Calculations on monoclinic C1 Pb1 Si1 (Cm) with GAM yield an E_form of 0.71 eV atom⁻¹.
Measurements on Pd3In (I4/mmm) find a formation enthalpy of -212.6 kJ/mol (powder, 320 K, liquid-tin solution calorimetry). With r2SCAN+rVV10, we obtain for Pd3In (Pmmn) an E_form of -0.51 eV atom⁻¹.
Calculations on tetragonal Ge2 Ta1 Ti2 Zr1 (P4mm) with HSE yield an E_form of -0.66 eV atom⁻¹.
With HSE, we obtain for rhombohedral Hf2 W3 (R-3m) an E_form of 0.19 eV atom⁻¹.
With MACE-MPA-0 (machine-learned potential), we obtain for monoclinic Br3 Cl1 Cu2 (Pm) (remark: doubtful: it includes the strain energy of another functional's geometry) an E_form of -0.49 eV atom⁻¹.
With HSE, we obtain for rhombohedral Cl1 La2 O1 (R-3m) an E_form of -2.23 eV atom⁻¹.
Calculations on orthorhombic Mo1 Nb1 P4 Ta2 (Pmm2) with r²SCAN yield an E_form of -0.96 eV atom⁻¹.
With GGA-PBEsol, we obtain for orthorhombic Ca2 S1 Se2 Sr1 (Immm) an E_form of -2.09 eV atom⁻¹.
Calculations on hexagonal Cu1 Pt3 (P63/mmc) with LDA yield an E_form of -0.05 eV atom⁻¹.
With HSE06+D3(BJ), we obtain for monoclinic In2 S3 Si2 Te3 (Cm) an E_form of -0.52 eV atom⁻¹.
Calculations on Co2TaSi2 (I4/mmm) with AM05 yield an E_form of -0.60 eV atom⁻¹.
With optB88-vdW, we obtain for tetragonal Hf1 Mo1 Pd1 Ti1 (P4mm) an E_form of -0.47 eV atom⁻¹.
With PET-OMat-S (machine-learned potential), we obtain for tetragonal In1 La1 Mg1 Zn2 (I-4m2) an E_form of -0.36 eV atom⁻¹.
With BEEF-vdW, we obtain for tetragonal Ca1 Cu2 P1 Si1 (I4mm) an E_form of -0.50 eV atom⁻¹.
Calculations on rhombohedral In3 Te8 Y3 Zr1 (R-3m) with r²SCAN yield an E_form of -1.14 eV atom⁻¹.
With optB88-vdW, we obtain for trigonal Ba1 Ga2 Pd2 Y1 (P-3m1) an E_form of -0.80 eV atom⁻¹.
Calculations on tetragonal Al3 Rh2 Ti1 (P4/mmm) with r2SCAN+rVV10 yield an E_form of -0.90 eV atom⁻¹.
With HSE, we obtain for cubic Al1 Hg1 Sc1 Zn1 (F-43m) an E_form of -0.24 eV atom⁻¹.
When Pt3Si (phase not stated) is measured, the formation enthalpy is -210.9 kJ/mol. With SCAN, we obtain for Pt3Si (Pm-3m) an E_form of -0.40 eV atom⁻¹.
Calculations on Cu2ZnGeSeS2Te (Cm) with SCAN (remark: doubtful: it includes the strain energy of another functional's geometry) yield an E_form of -0.38 eV atom⁻¹.
With r²SCAN, we obtain for tetragonal Co1 Mn1 N2 Zn6 (I4/mmm) (remark: doubtful: the cell isn't fully relaxed) an E_form of 0.23 eV atom⁻¹.
Calculations on Ca2La4Sn2PN (I4/mmm) with WC yield an E_form of -1.00 eV atom⁻¹.
With WC, we obtain for Rb2GeF2Cl4 (C2/m) (remark: doubtful: it includes the strain energy of another functional's geometry) an E_form of -1.88 eV atom⁻¹.
With vdW-DF-cx, we obtain for trigonal Al2 Sc1 Si2 (P-3m1) (remark: doubtful: it includes the strain energy of another functional's geometry) an E_form of -0.33 eV atom⁻¹.